{"formula": "ErLiO2", "sg": "I41/amd, No. 141", "xc": "the Hubbard-I limit (on PBEsol, with multiplets scaled to measurement)", "f ion's valence in the Hubbard-I limit": 3, "energy to bring an electron from the filled bands into the f shell, in the Hubbard-I limit [eV]": 6.5}
{"formula": "Cl–Si–CH2–Si–Br dimers at +1% strain", "xc": "PBE", "strain and crowding energy [eV per dimer]": 1.07, "ionisation energy [eV]": 5.42}